Computed values

| compound | space group | case | observed | theory | result |
|---|---|---|---|---|---|
| trigonal W2Mo2SSe7 | No. 156 | biaxially strained by -1.6% in the (0001) plane | - | PBE+D3(BJ) | lattice parameter a 3.211 Å; length of lattice vector c 25.50 Å; theoretical density 8.346 g cm⁻³; average distance from each atom to its closest neighbor 2.502 Å; minimum first-shell distance around S 2.404 Å; distance from S to its farthest first-shell neighbor 2.404 Å |
| monoclinic HfNb3Si3Ge | No. 6 | ε_[010] = +0.5%, uniaxial | - | DFT-PBE | lattice parameter a 5.121 Å; unit-cell parameter b 3.795 Å; length of lattice vector c 6.700 Å; theoretical density 7.831 g cm⁻³; average distance from each atom to its closest neighbor 2.551 Å; minimum first-shell distance around Ge 2.542 Å |
| δ′-niobium(III) nitride | - | - | a = 2.968, c = 5.549 Å (δ', anti-NiAs type, 298 K); NbN (δ, cubic, B1 (rock-salt), Fm-3m): density = 8.47 g/cm³ (calculated from X-ray lattice constants) | DFT-r2SCAN | lattice parameter a 2.926 Å; length of lattice vector c 5.847 Å; theoretical density 8.189 g cm⁻³; average distance from each atom to its closest neighbor 2.234 Å; minimum first-shell distance around Nb 2.234 Å; distance from Nb to its farthest first-shell neighbor 2.234 Å |
| tetragonal Fe2CoPd | No. 123 | ε_[001] = -1.2%, uniaxial | - | DFT-PBEsol | lattice parameter a 2.707 Å; length of lattice vector c 6.588 Å; theoretical density 9.532 g cm⁻³; average distance from each atom to its closest neighbor 2.472 Å; minimum first-shell distance around Fe 2.416 Å; distance from Fe to its farthest first-shell neighbor 2.950 Å |
| hexagonal Zr5CuPb3 | No. 193 | - | - | DFT-PBE | lattice parameter a 8.784 Å; length of lattice vector c 5.956 Å; theoretical density 9.524 g cm⁻³; average distance from each atom to its closest neighbor 2.866 Å; minimum first-shell distance around Pb 2.998 Å; distance from Pb to its farthest first-shell neighbor 3.710 Å |
| orthorhombic Zr3HfO8 | No. 25 | ε_[100] = +0.75%, uniaxial | - | DFT-PBEsol | lattice parameter a 3.605 Å; unit-cell parameter b 7.124 Å; length of lattice vector c 5.162 Å; theoretical density 7.266 g cm⁻³; average distance from each atom to its closest neighbor 2.070 Å; minimum first-shell distance around Hf 2.059 Å |
| orthorhombic SiC (carborundum) | No. 25 | biaxially strained by +1.5% in the (100) plane | unstrained SiC (4H, P63mc): density = 3.21 g/cm³ | DFT-PBEsol | lattice parameter a 2.773 Å; unit-cell parameter b 10.14 Å; length of lattice vector c 4.588 Å; theoretical density 3.096 g cm⁻³; average distance from each atom to its closest neighbor 1.790 Å; minimum first-shell distance around Si 1.831 Å |
| trigonal TaWN2 | No. 156 | - | - | DFT-PBE | lattice parameter a 3.052 Å; length of lattice vector c 12.47 Å; theoretical density 12.97 g cm⁻³; average distance from each atom to its closest neighbor 1.980 Å; minimum first-shell distance around W 1.963 Å; distance from W to its farthest first-shell neighbor 2.104 Å |
| monoclinic Cs2NaFe3F12 | No. 12 | - | - | PBE+U | lattice parameter a 13.13 Å; unit-cell parameter b 7.587 Å; length of lattice vector c 7.608 Å; β (conventional cell) 125.1 deg |
| Ge2Y2Te5 | P-3m1 | - | - | rev-vdW-DF2 | lattice parameter a 4.296 Å; length of lattice vector c 17.40 Å; theoretical density 5.737 g cm⁻³; average distance from each atom to its closest neighbor 2.989 Å; minimum first-shell distance around Ge 2.996 Å; distance from Ge to its farthest first-shell neighbor 3.025 Å |
| LuBiAl2O6 | Fm-3m | at 6 GPa | - | DFT-PBEsol | lattice parameter a 7.333 Å; theoretical density 8.993 g cm⁻³; average distance from each atom to its closest neighbor 1.985 Å; minimum first-shell distance around Al 1.833 Å; distance from Al to its farthest first-shell neighbor 1.833 Å; volume strain εV -2.628 % |
| cubic lead(II) titanate | No. 221 | initial space group: Pm-3m | a = 3.96 Å (cubic perovskite); PbTiO3 (P4mm): density = 7.9 g/cm³ (single crystal) | DFT-PBEsol | lattice parameter a 3.920 Å; theoretical density 8.355 g cm⁻³; average distance from each atom to its closest neighbor 2.122 Å; minimum Pb–neighbor distance d_min 2.772 Å |
| monoclinic MnFe2 | No. 12 | - | - | DFT-PBEsol | lattice parameter a 7.716 Å; unit-cell parameter b 3.441 Å; length of lattice vector c 2.450 Å; theoretical density 8.911 g cm⁻³; average distance from each atom to its closest neighbor 2.415 Å; β (conventional cell) 107.3 deg |
| HfTi2Mo3N6 | P3m1 | - | - | DFT-r2SCAN | lattice parameter a 2.910 Å; length of lattice vector c 16.72 Å; theoretical density 8.753 g cm⁻³; average distance from each atom to its closest neighbor 2.164 Å |
| rutile germanium(IV) oxide | - | external pressure of 12 GPa | GeO2 (C4 (rutile) type, P42/mnm) at ambient pressure: a = 4.4, c = 2.87 Å; GeO2 (tetragonal, P42/mnm) at ambient pressure: density = 6.239 g/cm³ (298 K) | DFT (LDA) | lattice parameter a 4.307 Å; length of lattice vector c 2.848 Å; theoretical density 6.575 g cm⁻³; average distance from each atom to its closest neighbor 1.855 Å; minimum first-shell distance around O 1.855 Å; distance from O to its farthest first-shell neighbor 1.857 Å |
| AgAlO2 | Pna21 | -1.2% biaxial strain in the (010) plane | AgAlO2 (Pna21): a = 5.431, b = 6.98, c = 5.375 Å (diffraction, on the paper's own axes) | DFT-PBEsol | lattice parameter a 5.287 Å; unit-cell parameter b 6.989 Å; length of lattice vector c 5.382 Å; theoretical density 5.574 g cm⁻³; average distance from each atom to its closest neighbor 1.896 Å; minimum first-shell distance around Ag 2.298 Å |